1. Ruddlesden-Popper barium orthostannate: Slack's formula on r2SCAN's elastic constants lattice thermal conductivity estimated with the Slack equation at room temperature 9.28 W m⁻¹ K⁻¹
2. La₅Au₂(100) slab (C2/c): DFT-r2SCAN surface formation energy 0.86 J/m²
3. CdAlBiTe (R3m), temperature: 900, bands: hse06, carriers: electrons, doping: 19: strained cells' stresses (r2SCAN+rVV10) longitudinal elastic constant cl (input to AMSET) 70 GPa
4. Gd₂Ru₃Al (P6₃/mmc): DFT-PBEsol mean spin polarisation of the phonon-limited current 36 %, maximum spin polarization of the phonon-limited current over all directions 45 %, magnitude of the mean phonon-limited current spin polarization 36 %, minimum eigenvalue of the electron-phonon resistivity tensor ρe-ph at room temperature 95.91 μΩ·cm
5. ZrSi2-type hafnium digermanide: DFT-r2SCAN ⟨ε2^inter⟩ (λ = 800–2500 nm) 35.6, average 700–1350 nm optical absorption per particle volume for a small spherical nanoparticle in water 3.6 μm² per μm³, average 400–700 nm optical absorption per particle volume for a small spherical nanoparticle in water 10.5 μm² per μm³
6. CaPbTe₂ (P4/mmm): r2SCAN+rVV10 heat of formation -1.20 eV atom⁻¹
7. BaSrMgP₂ (Cmc2₁), temperature: 900, bands: hse06, carriers: electrons, doping: 19: strained cells' levels (r2SCAN, without spin-orbit coupling) deformation potential Ξ of the conduction band 3.3 eV
8. rutile tin dioxide, gap: G0W0, wavelength: 193, thickness: 500: G₀W₀@r2SCAN calculated G0W0 band gap to which the spectrum is shifted 3.31 eV; vs experiment: band gap 3.6 eV (tetragonal)
9. ordered Mg₀.₂₅Zn₀.₇₅O(10-1) slab (Cm): DFT-r2SCAN surface formation energy 1.22 J/m²
10. K₂TlGdI₆ (R3): r2SCAN+rVV10 lowest optical phonon frequency at Γ 28 cm^-1
11. HfSnTe₄ (Cmc2₁): phonons at Γ and the response to a field (r2SCAN+rVV10) static dielectric constant εs (AMSET input) 16.4, effective polar optical phonon energy 14 meV
12. BaGeSi₃O₉(10-12) slab (P-6c2): DFT-r2SCAN surface formation energy 1.28 J/m²
13. LaSb₃S₆ (P2₁/m): AMSET without the carriers' screening of phonons (r2SCAN's bands fitted to HSE06's, with spin-orbit coupling) Fröhlich scattering fraction for electrons in the impurity-free crystal at room temperature 97 %, ratio of the maximum n-type power factor along the best axis to the worst-axis power factor at the same carrier concentration (AMSET, 300 K) 11.8, AMSET-calculated best-axis power factor (PF) at room temperature, maximized over electron concentration 5.4 μW/(cm K²), n-type electrical conductivity from AMSET at a carrier density of 10¹⁹ cm⁻³ and T = 300 K 32 S/cm, electron mobility at n = 10¹⁹ cm⁻³ and 300 K (AMSET) 20 cm² V⁻¹ s⁻¹
14. LiNb3O8 (P21/c): r2SCAN, at 300 K with vibrations mean atomic volume at room temperature (r²SCAN, lattice vibrations included) 11.63 Å3/atom; vs experiment: volume 11.39 Å³/atom (diffraction)
15. Ce₃GeO₈ (I-42m): DFT-r2SCAN (remark: without LO-TO splitting) highest optical phonon frequency at Γ 697 cm^-1
16. Th₄B₂C₅(100) slab (C2/m): DFT-r2SCAN electron work function 3.01 eV
17. monoclinic bismuth iron molybdate: Boltzmann equation in r2SCAN+U (remark: without scattering by spins) ratio of maximum to minimum directional lattice thermal conductivity at room temperature from the Boltzmann transport equation with r2SCAN+U 1.73, lattice thermal conductivity along the least conductive direction at room temperature (BTE, r2SCAN+U) 1.12 W m⁻¹ K⁻¹, r2SCAN+U BTE lattice thermal conductivity κ_lat at room temperature, averaged over x, y and z 1.51 W m⁻¹ K⁻¹
18. Mg2Pb2AsP3 (C2): Boltzmann equation in r2SCAN+rVV10 off-diagonal share of the lattice thermal conductivity at room temperature from r2SCAN Boltzmann transport 0.66 %, ratio of the largest to the smallest principal lattice thermal conductivity at room temperature in r2SCAN with van der Waals interactions 1.2, smallest principal value of the lattice thermal conductivity tensor at room temperature from r²SCAN with van der Waals interactions 7.65 W m⁻¹ K⁻¹, mean phonon Γ/ω (r2SCAN+vdW, 300 K) 0.9 %, lattice thermal conductivity (κxx + κyy + κzz)/3 at room temperature (r2SCAN, BTE) 8.55 W m⁻¹ K⁻¹
19. ScCuGa₅ (P4/mmm): phonons alone in r2SCAN, at 300 K electronic mean free path ℓ at room temperature calculated with r²SCAN 6.7 nm
20. GeS₂ (germanium disulfide) (I-42d): DFT-r2SCAN (remark: without LO-TO splitting) highest optical phonon frequency at Γ 404 cm^-1
21. CrTiO₃(OH) (Pmc2₁): r2SCAN+U calculated bandgap energy 2.28 eV
22. Ru₅Ir (P-62m): r2SCAN+rVV10, for the best-conducting or the mean polarisation energy of the first plasmon for the polarisation of highest conductivity or averaged over polarisations 10.33 eV
23. Ag₂BeSiS₄ (Pc), carriers: electrons: DFT-HSE06 HSE06 minimum same-k energy spacing from the lowest conduction band to the next near the conduction band minimum (up to 5 eV) 0.62 eV
24. Li₂B₂S₅ (Cmcm): Meep, on r2SCAN+rVV10 with the gap of HSE06 extinction ratio of the wire-grid polarizer at 193 nm 16.9 dB, wire-grid pass-axis transmission (193 nm) 41 %